| Formula | Space group | Case | Method | Remark | Result | expt. |
|---|---|---|---|---|---|---|
| Cu₈C | Fm3̄m | - | r²SCAN | - | density 8.59 g/cm3; cohesive energy 4.04 eV/atom; DOS at EF 0.321 per eV per atom | - |
| NaGdS₂ | R3̄m | - | PBEsol ΔSCF, scaled to measurement | - | estimated energy of the first Ce³⁺ 4f–5d absorption band 2.58 eV | - |
| K₃AsSe₃ | P2₁3 | - | r²SCAN | - | density 3.07 g/cm3; energy relative to competing phases -46 meV per atom; cohesive energy 2.94 eV/atom | - |
| CdCr₂SeS₃ | Imm2 | - | HSE | - | theoretical bandgap energy 1.7 eV | - |
| Fe₂Pd₃ | Cmcm | - | r²SCAN | - | net magnetization 1.5 Bohr magnetons per atom | - |
| YNiSi₂ | Cmcm | (110) surface plane, spin-unpolarized | r²SCAN | - | γ_surf 1.6 J m-2 | - |
| Sr₃Zr₂O₇ | Ccce | - | r²SCAN | - | net magnetization 0.0 Bohr magnetons per atom | - |
| Ti3MoIr2 | P-3m1 | (10-11) surface | r²SCAN | - | electron work function 3.8 eV | - |
| ordered AgGa₀.₅Al₀.₅Te₂ | I4̄ | (121) surface plane | r²SCAN | - | γ_surf 0.4 J m-2 | - |
| FeCo4Al | C2/m | - | r²SCAN | - | degree of elongation of the equilibrium particle shape 1.02; flatness of the minimum-surface-energy crystal shape 1.01; Wulff-shape surface energy Σγ_hkl A_hkl/ΣA_hkl 2.409 J m-2; formation energy at a particle size of 5 nm 0.015 eV/atom; sphericity (Wulff construction) 0.94 | - |
| LaGe₂ | Cmcm | (021) surface plane | r²SCAN | - | γ_surf 0.5 J m-2 | - |
| Hf11TiO12N8 | Pmm2 | neutral N vacancy | r²SCAN | unsure | M_tot(with vacancy) − M_tot(pristine) 0.00 μB | - |
| Sc₂Ir₅BeB₂ | P4/mbm | (110) surface plane | r²SCAN | - | γ_surf 2.4 J m-2 | - |
| CrB-type YGe | - | - | r²SCAN | - | heat of formation -1.0 eV/atom | - |
| Ce₂Pd₂Pb | P4/mbm | - | r²SCAN | - | net magnetization 0.0 Bohr magnetons per atom | - |
| tetragonal inverse spinel Zn₂GeO₄ | - | - | r²SCAN | - | density 6.08 g/cm3; energy relative to competing phases -31 meV per atom; cohesive energy 4.32 eV/atom | Zn2GeO4 (R-3): density 4.823 g/cm³ |